| formula | space group | case | experiment | method | remark | result |
|---|---|---|---|---|---|---|
| tetragonal RbClF | I4/mmm, No. 139 | - | - | DSH | - | theoretical bandgap 7.59 eV |
| YScF6 | Fm-3m | - | - | r2SCAN+D3(BJ)-ATM | - | volume per atom 18.3 Å³ per atom |
| L10 iron platinum | P4/mmm, No. 123 | +1% uniaxial strain along [100] | unstrained FePt (P4/mmm): volume 13.80 Å³/atom (diffraction) | hybrid DFT (HSE06) | - | volume per atom 14.2 Å³ per atom |
| tetragonal Ti₂Ta₅Nb | I4/mmm, No. 139 | - | - | PET-OMAD-S (machine-learned potential) | without LO-TO splitting | highest phonon wavenumber at q = 0 (without LO–TO splitting) 217 cm⁻¹ |
| hexagonal Ti₂Cu₃Ag | P6̄m2, No. 187 | - | - | HISS | - | theoretical bandgap 0.00 eV |
| tetragonal Pt₂PdCu₃ | P4/mmm, No. 123 | - | - | HISS | - | volume per atom 13.5 Å³ per atom |
| CsRb4I5 | Immm | - | - | DFT (PBEsol) | - | volume per atom 50.0 Å³ per atom |
| tetragonal Rb₂SeBr₄ | I4/mmm, No. 139 | +2% biaxial strain in the (110) plane | - | rSCAN | - | total energy per atom referenced to zero strain 1.523 meV/atom; average of the two in-plane principal stresses (tension taken as positive) 0.338 GPa |
| Sr2OS | R-3m | - | - | HSEsol | - | theoretical bandgap 3.26 eV |
| rhombohedral LiLaNI | R3m, No. 160 | - | - | hybrid DFT (HSE06) | - | electron band mass 0.76 mₑ |
| cubic VRuSb | F4̄3m, No. 216 | on the lattice of VFeSb | - | PBE0 | - | theoretical bandgap 1.72 eV |
| tetragonal CoPtSi₄ | P4/mmm, No. 123 | - | - | AM05 | doubtful | density of electronic states g(E) within roughly 0.4 eV on either side of the Fermi level 0.250 states/eV per atom |
| trigonal WTiSe₃Te | P3m1, No. 156 | - | - | r2SCAN+D3(BJ) | - | density of electronic states g(E) within roughly 0.4 eV on either side of the Fermi level 0.355 states/eV per atom |
| cubic Ag₇Si | Fm3̄m, No. 225 | - | - | vdW-DF-cx | without LO-TO splitting | highest phonon wavenumber at q = 0 (without LO–TO splitting) 203 cm⁻¹ |
| Cd4SnTe5 | R-3m | - | - | DFT (LDA) | - | frequency of the lowest Γ-point optical mode (negative values denote imaginary frequencies) 33.15 cm⁻¹ |
| rhombohedral Sc₂InN | R3̄m, No. 166 | - | - | DFT (PBEsol) | - | Debye temperature derived from elastic moduli 463.0 K |
| trigonal Sn₃Ge₈C | P3m1, No. 156 | - | - | AM05 | - | theoretical bandgap 0.00 eV |
| hexagonal Zr₃RhCu₂Al₃ | P6̄2m, No. 189 | - | - | DFT (LDA) | - | density of electronic states g(E) within roughly 0.2 eV on either side of the Fermi level 0.799 states/eV per atom |
| tetragonal ZrTaFe₂ | P4/mmm, No. 123 | - | - | DFT (r2SCAN) | without LO-TO splitting | highest phonon wavenumber at q = 0 (without LO–TO splitting) 238 cm⁻¹ |
| orthorhombic AlGa₂NAs₂ | Imm2, No. 44 | +0.75% uniaxial strain along [100] | - | DFT (LDA) | - | total energy per atom referenced to zero strain 0.474 meV/atom; longitudinal stress in uniaxial tension (+) or compression (−) 1.146 GPa |
| orthorhombic Rh₂In₃Sn | Fmm2, No. 42 | - | - | hybrid DFT (HSE06) | - | density of electronic states g(E) within roughly 0.4 eV on either side of the Fermi level 0.365 states/eV per atom; frequency of the highest optical mode at Γ in the computed cell 224.9 cm⁻¹ |
| scheelite-type barium molybdate | I4₁/a, No. 88 | - | - | DFT (PBEsol) | - | frequency of the highest optical mode at Γ in the computed cell 892.5 cm⁻¹ |
| rhombohedral LiFe₂IO₆ | R3, No. 146 | on the lattice of LiNi2IO6 | - | PBEsol+DMFT | - | theoretical bandgap 3.38 eV |
| tetragonal AgCuHgSnSe₄ | I4̄, No. 82 | - | - | PET-OMAD-S (machine-learned potential) | - | formation energy from the elements -0.23 eV atom⁻¹ |